Computed values

Crystal & Symmetry & System & Method & V/N [Å³/atom] & expt. \\
\hline
ordered Sc$_2$S$_{0.5}$Se$_{2.5}$ & C2/m & - & r2SCAN meta-GGA & 24 & - \\
hexagonal lanthanum sesquioxide & - & -1% uniaxial strain along [1-100] & r2SCAN meta-GGA & 16 & unstrained La2O3 (Ia-3): volume = 18.62 Å³/atom (diffraction) \\
Cd$_2$SnPbPSb$_3$ & P1 & - & DFT-LDA & 31 & - \\
BaAlAuGa$_2$ & Imm2 & - & r2SCAN meta-GGA & 23 & - \\
MgAgInGa & Cm & - & MACE-MPA-0 (machine-learned potential) & 22 & - \\
1T-TaS2 & P-3m1 & - & HSE06+D3(BJ) & 18 & TaS2 (Fmm2): volume = 35.06 Å³/atom (diffraction) \\
magnesium monoxide (MgO) & Fm$\bar{3}$m & +2% uniaxial strain along [001] & DFT (PBEsol) & 9 & unstrained MgO (Fm-3m): volume = 9.31 Å³/atom (296 K, diffraction) \\
L12 MnNi$_3$ & Pm$\bar{3}$m & -1.6% biaxial strain in the (001) plane & optB88-vdW & 11 & unstrained MnNi3 (Pm-3m): volume = 11.60 Å³/atom (diffraction) \\
Hg$_3$Se$_2$S & Cm & - & vdW-DF-C09 & 28 & - \\
PbSn$_4$SeTe$_4$ & I4/mmm & - & HISS & 31 & - \\
In4P2AsSb & P3m1 & - & r2SCAN meta-GGA & 29 & - \\
TaSe$_2$F & Imma & - & SevenNet-0 (machine-learned potential) & 26 & - \\
Li$_2$SrO$_2$ & P$\bar{3}$m1 & - & DFT (PBEsol) & 12 & - \\
Al5P2As2Bi & R3m & -1% biaxial strain in the (0001) plane & GFN1-xTB (tight binding) & 24 & - \\
Ruddlesden-Popper Ba$_2$ZrO$_4$ & - & - & SOGGA & 16 & volume = 17.16 Å³/atom (diffraction) \\
ordered ScSBr$_{0.5}$I$_{0.5}$ & Pmm2 & - & PET-OMat-S+D3(BJ) (machine-learned potential) & 27 & - \\
WPt5 & P2/m & - & HSE06 hybrid DFT & 15 & - \\
BNbO$_4$ & F$\bar{4}$3m & - & HSE06 hybrid DFT & 18 & BNbO4 (I41/amd): volume = 8.81 Å³/atom (diffraction) \\
HfW$_2$Si$_2$C$_5$ & R3m & - & HSE06 hybrid DFT & 12 & - \\
Ba3Ti2S7 & I4/mmm & at 2 GPa & r2SCAN meta-GGA & 24 & - \\
Ga3AlAs2Sb2 & Pmm2 & - & DFT-LDA & 25 & - \\
Sc$_2$MgO$_4$ & R3m & - & DFT-LDA & 12 & - \\
TiNbMn2 & P4/mmm & - & PET-OMat-S (machine-learned potential) & 14 & - \\
MgZn$_2$PBr$_3$ & Pm & - & HSE06 hybrid DFT & 28 & - \\